Computed values

Al3P2As (space group P3m1) by DFT (LDA) => transverse speed of sound in a polycrystal 4.025 km/s, elastic Debye temperature 484.9 K
ordered Sn0.125Si0.875C (space group P3m1) by GFN1-xTB (tight binding) => transverse speed of sound in a polycrystal 5.853 km/s, elastic Debye temperature 855.7 K
MnPtSb (space group P-43m) by PET-OMat-S (machine-learned potential) => transverse speed of sound in a polycrystal 1.594 km/s, elastic Debye temperature 195.4 K
Ga5AlN6 (space group R3) by DFT-r2SCAN => transverse speed of sound in a polycrystal 4.540 km/s, elastic Debye temperature 670.8 K
lithium thiogallate (space group Pca21) by PET-OMAD-S+D3(BJ) (machine-learned potential) => transverse speed of sound in a polycrystal 2.618 km/s, elastic Debye temperature 325.1 K
Al2AsSb (space group P-4m2) by DFT-PBEsol => transverse speed of sound in a polycrystal 2.883 km/s, elastic Debye temperature 322.9 K
ordered Si0.5Sn0.5 (space group P63mc) by DFT-PBEsol => transverse speed of sound in a polycrystal 2.883 km/s, elastic Debye temperature 317.9 K
stishovite (SiO2) (space group P42/mnm) by DFT-PBEsol => transverse speed of sound in a polycrystal 5.704 km/s, elastic Debye temperature 949.0 K; vs experiment: transverse speed of sound 7.16 km/s (stishovite, 300 K), Debye temperature 1217 K (stishovite, from elastic constants, from room-temperature mean sound velocity)
BC8 silicon by DFT-r2SCAN => transverse speed of sound in a polycrystal 5.438 km/s, elastic Debye temperature 676.0 K; vs experiment: Debye temperature 517 K (polycrystal, calorimetric, low-temperature heat capacity); Si (Fd-3m): transverse speed of sound 5.84 km/s (approximate, anisotropic)
BaSrZrSnO6 (space group P42/mmc) by rigid-ion Morse (force field) => transverse speed of sound in a polycrystal 3.880 km/s, elastic Debye temperature 530.9 K
In2AlP2As (space group P3m1) by DFT-PBEsol => transverse speed of sound in a polycrystal 2.757 km/s, elastic Debye temperature 315.2 K
silicon carbide (space group P3m1) by Tersoff (force field) => transverse speed of sound in a polycrystal 7.526 km/s, elastic Debye temperature 1132 K; vs experiment: SiC (3C, F-43m): Debye temperature 1200 K; SiC (phase not stated): transverse speed of sound 7.52 km/s (ceramic, 293 K, sintered)
2H-gallium phosphide by DFT-PBEsol => transverse speed of sound in a polycrystal 3.551 km/s, elastic Debye temperature 431.4 K; vs experiment: GaP (F-43m): transverse speed of sound 3.75 km/s; GaP (cubic, F-43m): Debye temperature 445 K (300 K)
ordered W0.5Mo0.5 (space group Cmme) by DFT-PBE => transverse speed of sound in a polycrystal 3.042 km/s, elastic Debye temperature 401.2 K
ordered ZnSe0.5Te0.5 (space group Pmn21) by PBEsol+D3 => transverse speed of sound in a polycrystal 1.902 km/s, elastic Debye temperature 217.4 K
HfZrN2 (space group P-6m2) by PET-OMat-S (machine-learned potential) => transverse speed of sound in a polycrystal 3.693 km/s, elastic Debye temperature 534.1 K
MgZn3Se4 (space group Cm) by DFT-PBE => transverse speed of sound in a polycrystal 2.231 km/s, elastic Debye temperature 256.0 K
ordered Sn0.125Si0.875 (space group Pmm2) by DFT (LDA) => transverse speed of sound in a polycrystal 4.336 km/s, elastic Debye temperature 518.4 K
YScN2 (space group C2/m) by PET-OMat-S (machine-learned potential) => transverse speed of sound in a polycrystal 4.988 km/s, elastic Debye temperature 694.0 K
ordered CdSe0.5Te0.5 (space group P-4m2) by DFT-PBEsol => transverse speed of sound in a polycrystal 1.588 km/s, elastic Debye temperature 169.2 K
ordered Mg0.75Zn0.25Se (space group Cm) by DFT-PBE => transverse speed of sound in a polycrystal 2.204 km/s, elastic Debye temperature 248.2 K
VWSi2 (space group Pmmm) by DFT (LDA) => transverse speed of sound in a polycrystal 3.237 km/s, elastic Debye temperature 455.6 K
HfWSiPd (space group Pmmm) by DFT-PBE => transverse speed of sound in a polycrystal 2.355 km/s, elastic Debye temperature 311.2 K
zincblende zinc oxide by PBEsol+D3 => transverse speed of sound in a polycrystal 1.790 km/s, elastic Debye temperature 266.9 K; vs experiment: ZnO (P63mc): transverse speed of sound 2.84 km/s (293 K); ZnO (wurtzite, P63mc): Debye temperature 416 K (extrapolated to 0 K)
rocksalt mercury telluride (space group Fm-3m), started as R-3m by DFT-PBEsol => transverse speed of sound in a polycrystal 1.396 km/s, elastic Debye temperature 155.6 K; vs experiment: HgTe (F-43m): Debye temperature 141 K (from elastic constants, from ultrasonic elastic constants)
SnHf2SiO8 (space group Pmmn) by SevenNet-l3i5 (machine-learned potential) => transverse speed of sound in a polycrystal 3.740 km/s, elastic Debye temperature 551.3 K
Ag2ZnSnTe4 (space group Ama2) by SevenNet-0 (machine-learned potential) => transverse speed of sound in a polycrystal 1.066 km/s, elastic Debye temperature 111.5 K
ScAl3O6 (space group R-3) by SevenNet-0 (machine-learned potential) => transverse speed of sound in a polycrystal 5.231 km/s, elastic Debye temperature 819.6 K
In2GaAlP4 (space group P-4m2) by DFT-PBE => transverse speed of sound in a polycrystal 3.117 km/s, elastic Debye temperature 360.3 K
SnGe2SiO8 (space group C2/m) by DFT-PBEsol => transverse speed of sound in a polycrystal 4.680 km/s, elastic Debye temperature 727.5 K
ordered HgS0.5Se0.5 (space group R-3m) by DFT (LDA) => transverse speed of sound in a polycrystal 1.719 km/s, elastic Debye temperature 208.7 K
pyrite iridium oxide by DFT-PBEsol => transverse speed of sound in a polycrystal 3.443 km/s, elastic Debye temperature 538.9 K